Q: What does rVV10 give for C4H20Al4Cl2P2O6 [P-1] (remark: doubtful: the cell isn't fully relaxed)?
A: The average volume per atom is 11.1 Å³/atom.

Q: What does BEEF-vdW give for Ag3F7Hg2 [I4/mmm] (at p = 16 GPa)?
A: The average volume per atom is 14.0 Å³/atom.

Task: estimate the r2SCAN result for AgMg5 [I4/mcm].
Answer: average volume per atom 22.4 Å³/atom

Task: estimate the PBEsol result for B4CoFe2Ni [Amm2] (biaxially strained by -1% in the (010) plane).
Answer: average volume per atom 7.6 Å³/atom

Q: What does r2SCAN give for O2Pu2Se [P-3m1]?
A: The average volume per atom is 18.7 Å³/atom.

Task: estimate the r2SCAN result for Al2FePd [P4/mmm].
Answer: average volume per atom 12.7 Å³/atom

Q: What does PET-OMAD-S+D3(BJ) (machine-learned potential) give for ilmenite CdO3Sn (uniaxial strain ε = -2% along [11-20])?
A: The average volume per atom is 12.7 Å³/atom.

Q: What does PET-OMAD-S+D3(BJ) (machine-learned potential) give for InSSbSe2 [P3m1] (uniaxial strain ε = -0.5% along [11-20])?
A: The average volume per atom is 23.4 Å³/atom.

Task: estimate the PBEsol result for layered perovskite F4NiRb2 (↑↑ spin arrangement).
Answer: average volume per atom 16.1 Å³/atom

Q: What does r²SCAN+rVV10 give for SnSe [P63mc]?
A: The average volume per atom is 28.8 Å³/atom.
In experiments on SnSe (Fm-3m), the volume is 27.27 Å³/atom (diffraction).

Task: estimate the TM result for AsAuC2Ta4 [P-6m2].
Answer: average volume per atom 14.3 Å³/atom

Q: What does PET-OMat-S+D3(BJ) (machine-learned potential) give for C28H12F4N4O2S2 [P-1] (at 1 GPa)?
A: The average volume per atom is 10.6 Å³/atom.
As measured, C28H12F4N4O2S2 (P-1) at ambient pressure has a volume of 11.58 Å³/atom (298 K, diffraction).